Computed values

tetragonal N2TaW (space group P4/mmm, #123), with the lattice vectors of TaNbN2 by revTPSS → average DOS within approximately ±0.2 eV of the Fermi level 0.543 states/eV per atom
hcp Fe (space group P6_3/mmc, #194) by DFT-r2SCAN → average DOS within approximately ±0.2 eV of the Fermi level 1.130 states/eV per atom, average electron speed at the Fermi level 3.821 10⁵ m/s
TaWSe2Te2 (space group P-6m2), +1.5% biaxial strain in the (0001) plane, other dimensions held by DFT (LDA) → average DOS within approximately ±0.2 eV of the Fermi level 0.783 states/eV per atom
rhombohedral NbSSe (space group R3m, #160), +1.6% equibiaxial strain in (0001) by PBE+D3(BJ) → average DOS within approximately ±0.2 eV of the Fermi level 0.940 states/eV per atom, average electron speed at the Fermi level 2.200 10⁵ m/s, total energy per atom referenced to zero strain 6.438 meV per atom, average in-plane stress (σ_xx + σ_yy)/2 (tensile > 0) 3.307 GPa
Pd3Cu3Sn2 (space group R-3m), at 8 GPa by DFT-PBE → average DOS within approximately ±0.2 eV of the Fermi level 0.298 states/eV per atom
tetragonal GeHf2 (space group I4/mcm, #140), +2% biaxial strain in (001), no Poisson relaxation by DFT-PBE → average DOS within approximately ±0.2 eV of the Fermi level 0.408 states/eV per atom, average in-plane stress (σ_xx + σ_yy)/2 (tensile > 0) 5.894 GPa
ZrNiSi2 (space group Pmc21), +1.5% biaxial strain in the (100) plane by DFT-r2SCAN → average DOS within approximately ±0.2 eV of the Fermi level 0.536 states/eV per atom, total energy per atom referenced to zero strain 6.015 meV per atom, average in-plane stress (σ_xx + σ_yy)/2 (tensile > 0) 4.298 GPa
Os4Li3Si3 (space group C2/m) by DFT (LDA) (remark: doubtful: the average over energy may be far from the value at the Fermi level itself, and can even change the other way) → average DOS within approximately ±0.2 eV of the Fermi level 0.527 states/eV per atom
rhombohedral CoNiO2 (space group R-3m, #166) by DFT-PBE → average DOS within approximately ±0.2 eV of the Fermi level 0.649 states/eV per atom, average electron speed at the Fermi level 1.317 10⁵ m/s, near-E_F spin polarization -99.92 %, maximum atom-resolved spin moment 2.374 μB
layered perovskite O4RuSr2, +2% equibiaxial strain in (100) by DFT-PBE → average DOS within approximately ±0.2 eV of the Fermi level 0.482 states/eV per atom, near-E_F spin polarization 5.72 %, total energy per atom referenced to zero strain 6.611 meV per atom, average in-plane stress (σ_xx + σ_yy)/2 (tensile > 0) 3.798 GPa
monoclinic S2TaTe2W (space group Cm, #8), uniaxial strain ∥ [010]: +3% by optB88-vdW → average DOS within approximately ±0.2 eV of the Fermi level 0.604 states/eV per atom
tetragonal GeN4Sn2Zn (space group I-4, #82), -0.8% equibiaxial strain in (001) by DFT-PBE → average DOS within approximately ±0.2 eV of the Fermi level 0.169 states/eV per atom
cubic As3Ga4N (space group P-43m, #215) by RPBE+D3 (remark: doubtful) → average DOS within approximately ±0.2 eV of the Fermi level 0.077 states/eV per atom
2H-NbSe2 (space group P63/mmc), +1% biaxial strain in the (0001) plane, other dimensions held by GFN1-xTB (tight binding) (remark: doubtful: it relaxed to a cell whose proportions differ from the given one's by over 8%) → average DOS within approximately ±0.2 eV of the Fermi level 1.500 states/eV per atom, total energy per atom referenced to zero strain 1.806 meV per atom, average in-plane stress (σ_xx + σ_yy)/2 (tensile > 0) 1.309 GPa
monoclinic CoNi2PtSi4 (space group Pm, #6), uniaxial strain ∥ [100]: +1.6% by DFT-r2SCAN → average DOS within approximately ±0.2 eV of the Fermi level 0.264 states/eV per atom
trigonal F2NNa4P (space group P3m1, #156) by PBE+D3 → average DOS within approximately ±0.2 eV of the Fermi level 0.189 states/eV per atom
cubic ordered Ge0.125Sn0.875 (space group P-43m, #215), uniaxial strain ∥ [110]: +0.8% by PBEsol+D3(BJ) → average DOS within approximately ±0.2 eV of the Fermi level 0.079 states/eV per atom
tetragonal ordered FeS0.5Se0.5 (space group P4mm, #99) by DFT-PBE → average DOS within approximately ±0.2 eV of the Fermi level 0.632 states/eV per atom, average electron speed at the Fermi level 2.733 10⁵ m/s
rhombohedral ordered Sn2.5Ge0.5C2 (space group R3m, #160) by rev-vdW-DF2 → average DOS within approximately ±0.2 eV of the Fermi level 0.211 states/eV per atom
hexagonal AgAl6Ni (space group P-6m2, #187) by PW91 → average DOS within approximately ±0.2 eV of the Fermi level 0.507 states/eV per atom
anti-NiAs-type NNb, pressure: 10 GPa by DFT-r2SCAN → average DOS within approximately ±0.2 eV of the Fermi level 0.176 states/eV per atom, average electron speed at the Fermi level 4.590 10⁵ m/s
tetragonal CoFe2Pd (space group P4/mmm, #123) by DFT-PBE → average DOS within approximately ±0.2 eV of the Fermi level 0.722 states/eV per atom, average electron speed at the Fermi level 3.333 10⁵ m/s, near-E_F spin polarization -60.46 %, maximum atom-resolved spin moment 2.866 μB
tetragonal InLi2Sb (space group P4/mmm, #123), +1.6% equibiaxial strain in (001) by DFT-PBEsol → average DOS within approximately ±0.2 eV of the Fermi level 0.297 states/eV per atom
monoclinic Ru5Ta3W2 (space group P2/m, #10), pressure: 4 GPa by DFT-PBE → average DOS within approximately ±0.2 eV of the Fermi level 0.620 states/eV per atom
cubic perovskite O3RuSr by DFT-PBEsol → average DOS within approximately ±0.2 eV of the Fermi level 0.567 states/eV per atom, near-E_F spin polarization 7.16 %, maximum atom-resolved spin moment 0.796 μB [experimental value: O3RuSr (Pnma): ordered moment 1.4 μB (for Ru, at a low temperature, by neutron diffraction, on a powder)]
CaF2-type NiSi2, -1.2% equibiaxial strain in (001) by DFT-PBE → average DOS within approximately ±0.2 eV of the Fermi level 0.301 states/eV per atom, average electron speed at the Fermi level 6.717 10⁵ m/s, total energy per atom referenced to zero strain 1.696 meV per atom, average in-plane stress (σ_xx + σ_yy)/2 (tensile > 0) -1.541 GPa
orthorhombic CoGe2Ni (space group Pmn2_1, #31), -2% equibiaxial strain in (001) by DFT-PBE → average DOS within approximately ±0.2 eV of the Fermi level 0.405 states/eV per atom, total energy per atom referenced to zero strain 8.485 meV per atom, average in-plane stress (σ_xx + σ_yy)/2 (tensile > 0) -4.972 GPa
BaAlSn (space group P-6m2), on the lattice of BaAlGe by DFT-PBEsol → average DOS within approximately ±0.2 eV of the Fermi level 0.527 states/eV per atom, average electron speed at the Fermi level 4.639 10⁵ m/s, G_VRH 39.68 GPa, Hill Young's modulus E_H 100.8 GPa, elastic stiffness constant C11 156.7 GPa, elastic stiffness constant C12 79.44 GPa
ZrTaTi2Si4 (space group Pmmm), at 8 GPa by optB86b-vdW → average DOS within approximately ±0.2 eV of the Fermi level 0.516 states/eV per atom
rhombohedral PbSn (space group R-3m, #166) by LDA (VWN) → average DOS within approximately ±0.2 eV of the Fermi level 0.516 states/eV per atom, average electron speed at the Fermi level 13.26 10⁵ m/s
monoclinic ordered Hf0.5Ti0.5N (space group C2/m, #12) by r2SCAN+rVV10 → average DOS within approximately ±0.2 eV of the Fermi level 0.387 states/eV per atom
tetragonal BNi2 (space group I4/mcm, #140) by DFT-PBE → average DOS within approximately ±0.2 eV of the Fermi level 0.636 states/eV per atom